Computed values

PBEsol run on Zr3ScCd4 (#107) (remark: without LO-TO splitting) finished: top optical phonon = 229 cm⁻¹
r2SCAN run on CsNa2Bi (#59), at p = 1.5 GPa (remark: doubtful: the result may have an error that comes from the set-up or the analysis; without LO-TO splitting) finished: top optical phonon = 165 cm⁻¹
PBEsol run on HgHf2Ti (#123) (remark: without LO-TO splitting) finished: top optical phonon = 245 cm⁻¹
r2SCAN run on Rb3MoO3F3 (#146) (remark: without LO-TO splitting) finished: top optical phonon = 904 cm⁻¹
HSE06 run on VRu2Zn (#123) (remark: without LO-TO splitting) finished: top optical phonon = 299 cm⁻¹
PBEsol run on SrInGaSnO6 (#146) (remark: without LO-TO splitting) finished: top optical phonon = 638 cm⁻¹
PBEsol run on TaTe4 (#124), +1.6% strain applied along the [001] axis (remark: without LO-TO splitting) finished: top optical phonon = 180 cm⁻¹
PBEsol run on InGa5N6 (#156) (remark: without LO-TO splitting) finished: top optical phonon = 721 cm⁻¹
r2SCAN run on BaCu2GeS4 (#152), under biaxial strain of +0.8% in the (0001) plane (remark: without LO-TO splitting) finished: top optical phonon = 385 cm⁻¹
HSE06 run on In5Al2P4As3 (#160), under biaxial strain of +2.4% in the (0001) plane (remark: without LO-TO splitting) finished: top optical phonon = 435 cm⁻¹
PBEsol run on LaCr2Si2C (#123), +1% strain applied along the [001] axis (remark: without LO-TO splitting) finished: top optical phonon = 557 cm⁻¹
SevenNet-0 (machine-learned potential) run on Ti2PtAl3 (#166) (remark: without LO-TO splitting) finished: top optical phonon = 484 cm⁻¹
SevenNet-0 (machine-learned potential) run on ilmenite-type ZnSnO3 (remark: without LO-TO splitting) finished: top optical phonon = 576 cm⁻¹
r2SCAN run on anatase HfO2, -1% strain applied along the [001] axis (remark: without LO-TO splitting) finished: top optical phonon = 662 cm⁻¹ [experimental value: unstrained HfO2 (P21/c): highest zone-centre phonon = 773 cm⁻¹ (Raman scattering)]
PET-OMat-S (machine-learned potential) run on Rh3Zn2Sb (#164), +3% strain applied along the [11-20] axis (remark: without LO-TO splitting) finished: top optical phonon = 196 cm⁻¹
HSE06 run on Cu2HgBrCl2I (#1), under biaxial strain of +1.6% in the (001) plane (remark: without LO-TO splitting) finished: top optical phonon = 215 cm⁻¹